First-principles data

Task: estimate the r2SCAN result for TaGe2 [Pnma] (+0.5% uniaxial strain along [100]).
Answer: a-axis lattice constant 6.516 Å, unit-cell parameter b 3.479 Å, c-axis length 8.934 Å, mass density 10.70 g/cm³, mean NN distance 2.631 Å and smallest first-neighbour distance of tantalum 2.657 Å
When unstrained TaGe2 (CrSi2 type, P6222) is measured, the density is 11.392 g/cm³ (X-ray density).

Task: estimate the PET-MAD-S 1.6 (machine-learned potential) result for the copper germanide Cu₈Ge [#139].
Answer: lowest zone-centre optic mode frequency (negative when imaginary) 125.3 1/cm

Q: What does HSE06 give for PbSnO3 [R-3]?
A: The calculated E_gap is 4.02 eV.
In the lab, PbSnO3 (Fd-3m) shows a band gap of 2.8 eV (powder, UV-vis diffuse reflectance).

Q: What does PBEsol+DMFT give for Ni2Zn [Immm]?
A: The max. long-lived d moment (PM state) is 0.164 μB, the highest instantaneous on-site magnetic moment of the d electrons is 0.965 μB and the mass enhancement factor is 1.739.

Q: What does r2SCAN+rVV10 give for Cu3Au-type VPt₃ (remark: doubtful)?
A: The magnetization M is 0.33 μ_B/atom.
When it is measured, the saturation moment per atom is 0.025 μB (4.2 K, high-field magnetization to 150 kOe).

Q: What does HSE06 give for the calcium rhodium zinc oxide Ca₂RhZnO₆ [#12] (at 10 GPa)?
A: The calculated E_gap is 0.74 eV.

Task: estimate the HSE06 result for MgMn2SSe2 [Imm2] (on the lattice of MgZn2SSe2).
Answer: isotropic shear modulus μ (Hill approximation) 12.38 GPa, aggregate Young's modulus Y (VRH) 35.22 GPa, largest atomic spin magnetic moment 4.529 μB, Poisson's ratio νH in the Hill approximation 0.423, isotropic aggregate VP 4.878 km/s and transverse sound velocity vt of the polycrystalline aggregate 1.783 km/s

Task: estimate the HSE06 result for Be₂Sn₂P₃Sb [#5].
Answer: formation energy per atom -0.19 eV atom⁻¹

Q: What does rSCAN give for SrZrIrAl intermetallic [#216]?
A: The volume per atom is 19.4 Å³ per atom.

Q: What does PBEsol give for Nb₃W₄Mo intermetallic [#123] (-2% uniaxial strain along [110])?
A: The spectral reflectance at 589 nm is 59.01 %, the optical constant n at 589 nm is 3.509, the imaginary refractive index (589 nm) is 3.730, the optical constant n at 193 nm is 0.994 and the imaginary refractive index (193 nm) is 3.205.

Q: What does mBEEF give for SrOsFeS6 [P-31m]?
A: The calculated E_gap is 0.00 eV.

Task: estimate the MS-B86bl result for WSBr₂I₂ [#1].
Answer: electron effective mass m* 1.47 mₑ